{"compound": "MnFePtNi5", "space_group": "P4/mmm", "method": "vdW-DF-cx", "magnetic moment per atom [μ_B/atom]": 1.22}
{"compound": "aluminum trichloride (AlCl3)", "space_group": "C2/m", "system": "(001) plane strained biaxially by +2.4%", "method": "PET-MAD-S 1.6+D3(BJ) (machine-learned potential)", "E_strain [meV atom⁻¹]": 8.001, "⟨σ∥⟩ (tension positive) [GPa]": 2.339}
{"compound": "lanthanum lutetium oxide (LaLuO3)", "space_group": "P3m1", "system": "(0001) in-plane biaxial strain of +2.4%, no out-of-plane cell relaxation", "method": "MACE-MPA-0 (machine-learned potential)", "lowest zone-center optical phonon frequency (negative if imaginary) [1/cm]": 74.19}
{"compound": "HgAsNI2", "space_group": "Amm2", "system": "using the HgPNI2 cell parameters", "method": "PBE0@PBE", "calculated Eg [eV]": 2.60}
{"compound": "GeZrO4", "space_group": "Cmmm", "method": "LDA", "calculated Eg [eV]": 1.42}
{"compound": "GeSi4", "space_group": "R3m", "system": "(10-10) plane strained biaxially by +2%", "method": "mBJ", "directional harmonic mean hole mass ⟨1/mh*⟩⁻¹ [m_e]": 0.227}
{"compound": "SbTaBi2I2", "space_group": "P-6m2", "method": "PBE", "D(E) averaged from about 0.2 eV below to about 0.2 eV above EF [states/eV per atom]": 0.667}
{"compound": "HfMoSe5", "space_group": "I4mm", "method": "PBEsol", "atomic volume [Å³/atom]": 39.5}
{"compound": "Fe3Co2Pd", "space_group": "Cmmm", "method": "rSCAN", "D(E) averaged from about 0.2 eV below to about 0.2 eV above EF [states/eV per atom]": 0.764, "spin polarization near EF [%]": -63.74, "largest local spin magnetic moment μ_spin [μB]": 3.145}
{"compound": "Ga3N2P", "space_group": "P63mc", "method": "PBE", "remark": "doubtful: it includes the strain energy of another functional's geometry", "E_form [eV atom⁻¹]": -0.16}
{"compound": "Ba2ZrSnO6", "space_group": "Fm-3m", "system": "using the Ba2TiSnO6 cell parameters", "method": "r²SCAN0", "calculated Eg [eV]": 7.66, "expt.": "unstrained BaZr0.5Sn0.5O3 (alloy, Pm-3m): band gap 4.2 eV (UV-vis diffuse reflectance at room temperature)"}
{"compound": "Ga4Se3S", "space_group": "R3m", "system": "-1.6% biaxial strain in the (0001) plane", "method": "BLYP+D3(BJ)", "atomic volume [Å³/atom]": 23.3}
{"compound": "elpasolite (dipotassium sodium aluminum hexafluoride)", "system": "(111) plane strained biaxially by -0.75%", "method": "PBE", "remark": "doubtful", "directional harmonic mean hole mass ⟨1/mh*⟩⁻¹ [m_e]": 3.905}
{"compound": "Pt2PdNiSi4", "space_group": "Pm", "method": "PET-OMat-S (machine-learned potential)", "bulk elastic modulus [GPa]": 162}
{"compound": "Ga3Al3N2P4", "space_group": "Cm", "system": "+1.6% biaxial strain in the (010) plane", "method": "LDA", "remark": "doubtful", "E_strain [meV atom⁻¹]": 5.762}
{"compound": "SnGeSi10", "space_group": "Cm", "system": "(100) plane strained biaxially by -2%", "method": "PBE", "remark": "doubtful", "electron band mass [m_e]": 0.29}
{"compound": "RbH2PO4", "space_group": "I-42d", "method": "r2SCAN", "total energy with respect to the P21/c structure [meV atom⁻¹]": 1.07}
{"compound": "LaBiAl2O6", "space_group": "R32", "system": "at 7.5 gigapascals", "method": "CHGNet 0.3.0 (machine-learned potential)", "atomic volume [Å³/atom]": 10.7}
{"compound": "zinc-blende SiGe", "space_group": "F-43m", "method": "PBEsol", "remark": "doubtful: it includes the strain energy of another functional's geometry", "E_form [eV atom⁻¹]": 0.02}
{"compound": "Ca3SiO", "space_group": "Pm-3m", "method": "PET-MAD-S 1.6 (machine-learned potential)", "atomic volume [Å³/atom]": 20.7, "expt.": "Ca3SiO (Pnma): volume 20.98 Å³/atom (diffraction)"}
{"compound": "zinc-blende gallium(III) nitride", "method": "GFN1-xTB (tight binding)", "bulk elastic modulus [GPa]": 97, "expt.": "GaN (wurtzite, P63mc): bulk modulus 210 GPa (300 K, adiabatic, from the measured elastic constants)"}
{"compound": "antifluorite dimagnesium plumbide", "system": "(001) plane strained biaxially by -1.5%", "method": "PET-OMat-S (machine-learned potential)", "E_strain [meV atom⁻¹]": 2.226, "⟨σ∥⟩ (tension positive) [GPa]": -0.883}
{"compound": "4H-SiC", "space_group": "P63mc", "system": "at 5 GPa", "method": "GFN1-xTB (tight binding)", "atomic volume [Å³/atom]": 11.0, "expt.": "SiC (R3m) at ambient pressure: volume 10.33 Å³/atom (diffraction)"}
{"compound": "LiNbWO6", "space_group": "R3", "method": "PBE", "remark": "without LO-TO splitting", "highest-frequency Γ mode without LO–TO splitting [1/cm]": 941}
{"compound": "rutile manganese difluoride", "system": "using the FeF2 cell parameters", "method": "PBE", "electron band mass [m_e]": 0.60}
{"compound": "Na5Cl3Br2", "space_group": "Immm", "method": "PET-OMat-S (machine-learned potential)", "GH [GPa]": 12.96, "E_VRH [GPa]": 32.45, "Hill-averaged Poisson ratio": 0.252, "longitudinal acoustic velocity (polycrystalline average) [km/s]": 3.920, "shear sound speed (polycrystalline) [km/s]": 2.257, "Debye temperature ΘD from the average sound velocity [K]": 255.6}
{"compound": "InSbSeTe2", "space_group": "Imm2", "method": "PBE", "ρ [g/cm3]": 6.337, "mean nearest-neighbour distance [Å]": 3.044, "cell parameter a [Å]": 4.383, "cell length b [Å]": 6.109, "c-axis length [Å]": 22.34, "⟨dNN⟩ (In site, 6-fold coordination) [Å]": 3.107}
{"compound": "Ga2TeSe", "system": "isolated sheet", "method": "PBEsol", "remark": "doubtful", "conduction band minimum below the vacuum level [eV]": 3.78}
{"compound": "Y2ScAlO6", "space_group": "P-6m2", "system": "at 6 gigapascals", "method": "PBEsol", "electron band mass [m_e]": 0.85}
{"compound": "WCo3Si4", "space_group": "R3", "method": "PBEsol", "ρ [g/cm3]": 8.326, "mean nearest-neighbour distance [Å]": 2.314, "cell parameter a [Å]": 6.396, "c-axis length [Å]": 7.989, "⟨dNN⟩ (W site, 13-fold coordination) [Å]": 2.630}
{"compound": "MnFePtPd", "space_group": "Pmmm", "method": "r2SCAN", "D(E) averaged from about 0.4 eV below to about 0.4 eV above EF [states/eV per atom]": 0.537, "largest local spin magnetic moment μ_spin [μB]": 3.981}
{"compound": "SD-Li2PNO2", "system": "(010) plane strained biaxially by +2%", "method": "revPBE+D3(BJ)", "remark": "doubtful", "directional harmonic mean hole mass ⟨1/mh*⟩⁻¹ [m_e]": 5.464}